Computed values

formula, symmetry, case, method, volume [Å³/atom], experiment
MgPt₂Al, P4/mmm, +0.5% uniaxial strain along [001], PBEsol, 14.9, -
CsTcI₆, R3̄m, -, r2SCAN, 44.8, -
chromium metal (Cr), Im3̄m, -, MACE-MPA-0 (machine-learned potential), 11.8, volume = 11.99 Å³/atom (diffraction)
HgB₂C₈N₈, P3̄m1, at 0.5 GPa, rev-vdW-DF2, 16.1, -
InAlPAs, Cm, -, MACE-MPA-0 (machine-learned potential), 24.8, -
Ta₆MoW₄Cu, Imm2, -, MACE-MPA-0 (machine-learned potential), 16.8, -
ZrTa₅Si₄, P4/m, -, PBEsol, 15.9, -
Pd₄NiAgIn₆, I4/mmm, -, SevenNet-0 (machine-learned potential), 18.1, -
Li₇TaO₆, R3, -0.5% biaxial strain in the (10-10) plane, PET-MAD-S 1.6+D3(BJ) (machine-learned potential), 8.9, -
CuHg2TlSe4, Cm, -, PET-OMAD-S (machine-learned potential), 26.8, -
Fe₂PdNi₆, C2/m, -, r2SCAN, 11.4, -
As₂S₂Se, R3̄m, +1.5% biaxial strain in the (0001) plane, rev-vdW-DF2, 21.6, -
Zr₄NbC₃N₂, R3̄m, -, r2SCAN, 12.3, -
In₄TeSeS₂, P1, -, HSE06+D3, 30.4, -
Rb₂NaCrI₆, P3̄m1, -, r2SCAN, 42.8, -
cubic SrTiO3, Pm-3m, -1.2% biaxial strain in the (111) plane, PBEsol, 11.6, unstrained SrTiO3 (Pm-3m): volume = 11.85 Å³/atom (diffraction)